Simulation summary

Compound	Symmetry	System	Theory	Remark	Cell volume per atom [Å^3/atom]	experiment
Ga4ScYN6	Cm	-	PBEsol	-	12.7	-
ordered Ge0.375Si0.625	Cm	+3% biaxial strain in the (100) plane	PET-OMat-S (machine-learned potential)	-	23.5	-
CrCuBa2F8	Fmmm	-1.5% biaxial strain in the (100) plane	PET-OMat-S (machine-learned potential)	-	17.2	-
SnCo4P	P-6m2	at 8 GPa	PBE	-	11.7	-
ordered KCl0.5Br0.5	P4/mmm	-	LDA	-	26.3	-
ordered In0.5Ga0.5As0.5P0.5	Cm	-	PBEsol	-	24.0	-
MnVCS	P3m1	+2.4% biaxial strain in the (0001) plane	PBEsol	-	10.9	-
hexagonal cadmium(II) selenide	-	-3% uniaxial strain along [0001]	PBE+D3	-	28.3	unstrained CdSe (P63mc): volume = 28.05 Å³/atom (diffraction)
BiSn	Cmce	-	PET-OMat-S (machine-learned potential)	-	31.2	-
AgAuPt2	P2/m	+0.75% biaxial strain in the (001) plane	PBEsol	-	15.9	-
InMo4Se8	F-43m	-1.5% uniaxial strain along [110]	PBEsol	-	20.7	-
GaInAl2N4	P2/m	-	PBEsol	-	9.7	-
YRu4Al8	I4/mmm	-	PBEsol	-	15.6	-
GeSSe	P3m1	-	PBE+D3(BJ)	-	20.8	-
VCl	Fm-3m	-	PBEsol	not the ground state	16.5	-
Y3GaN4	R-3m	-	WC	-	13.2	-